Crystal	Space group	System	measured	Method	Remark	Result
MgSiPAs	R3m	-3% biaxial strain in the (0001) plane	-	PET-MAD-S 1.6 (machine-learned potential)	-	volume 21.6 Å³/atom
TiSiO4	F-43m	-	-	DFT-PBEsol	-	density 1.893 g/cm³; mean distance to the nearest neighbour 1.651 Å; lattice constant a 7.889 Å; mean distance from the Ti site to its 4 nearest neighbours 1.794 Å
Ti	P6/mmm	-	-	DFT-r2SCAN	-	mean Fermi velocity 2.250 10⁵ m/s
ordered GaTe0.5Se0.5	R3m	under 2 GPa pressure	-	PBE+D3(BJ)	-	volume 25.7 Å³/atom
TiCrN2	R-3m	-	-	rSCAN	doubtful: it includes the strain energy of another functional's geometry	energy relative to the P-3m1 order -29.02 meV/atom
WTi3Si2Ge2	Pm	-	-	MACE-MPA-0 (machine-learned potential)	doubtful: it relaxed to a cell whose proportions differ from the given one's by over 8%	shear modulus (Hill average) 37.46 GPa; Young's modulus (Hill average) 102.6 GPa; Poisson's ratio (Hill average) 0.369; longitudinal speed of sound in a polycrystal 5.070 km/s; transverse speed of sound in a polycrystal 2.309 km/s; elastic Debye temperature 310.0 K
rubidium hexafluorosilicate	Fm-3m	-	-	PBEsol+D3	-	volume 15.5 Å³/atom
ordered Mg0.5Zn0.5O	Cm	uniaxially strained by -0.75% along [100]	-	DFT-PBE	-	lattice constant a 11.78 Å; lattice constant b 3.312 Å; lattice constant c 5.677 Å; density 4.128 g/cm³; mean distance to the nearest neighbour 1.987 Å; shortest distance from O to its first shell of neighbours 1.979 Å
rubidium hydroxide	Cmcm	+2% equibiaxial strain in (001)	-	DFT-PBE	-	volume 19.1 Å³/atom
potassium lutetium sulfide	R-3m	under 2 GPa pressure	-	DFT (LDA)	-	hole mass (harmonic mean over directions) 0.438 m_e
Hf3Zr2CN4	R3m	-	-	PET-OMat-S (machine-learned potential)	-	bulk modulus 242 GPa
Mg2SnSiAs4	I-4	-3% equibiaxial strain in (110)	-	mBJ	-	calculated smallest direct gap 1.801 eV
HfZrTi2N4	Cm	uniaxially strained by +3% along [010]	-	PET-MAD-S 1.6 (machine-learned potential)	-	volume 11.0 Å³/atom
CsRbI8	Pc	+2% biaxial strain in the (001) plane, other dimensions held	-	PET-MAD-S 1.6 (machine-learned potential)	-	energy relative to the unstrained cell 2.173 meV/atom; mean in-plane stress, positive in tension 0.335 GPa
In4SbAs3	P3m1	+0.8% biaxial strain in the (0001) plane	-	PBEsol0	-	calculated smallest direct gap 0.696 eV
Fe4Pd2AlBi	R3m	-	-	r²SCAN+rVV10	-	magnetic moment 1.39 μB/atom
ordered W0.5Mo0.5Te2	-	sheet, -0.8% in-plane biaxial strain	-	DFT-PBE	-	hole mass (harmonic mean over directions) 0.545 m_e; energy relative to the unstrained cell 1.582 meV/atom; mean in-plane stress, positive in tension -0.851 N/m
rhombohedral silver bismuth selenide	-	-	-	DFT-r2SCAN	-	calculated smallest direct gap 1.147 eV
CoNiTi2O6	R3	uniaxially strained by +1.2% along [0001]	-	DFT-PBEsol	not the ground state	magnetic moment 0.50 μB/atom
Al5P2As2Sb	R3m	-	-	LAK	-	calculated smallest direct gap 1.322 eV
carbon	-	sheet, -0.8% in-plane biaxial strain	-	LCBOP (force field)	-	lowest optical phonon at the zone centre (negative if imaginary) 813.9 cm⁻¹
WCrP2I2	P-6m2	-	-	rev-vdW-DF2	-	density of states within about 0.2 eV of the Fermi level 0.639 states/eV per atom
ReO3	P6322	-3% biaxial strain in the (0001) plane	-	DFT-PBEsol	-	lowest optical phonon at the zone centre (negative if imaginary) 185.3 cm⁻¹
ordered Ga0.75Al0.25N	Amm2	+2% uniaxial deformation along [010], cell otherwise fixed	Ga0.75Al0.25N (alloy, P63mc): band gap 3.95 eV (film, 106 nm, 300 K, spectroscopic ellipsometry)	HSE06@PBE	-	calculated smallest direct gap 3.318 eV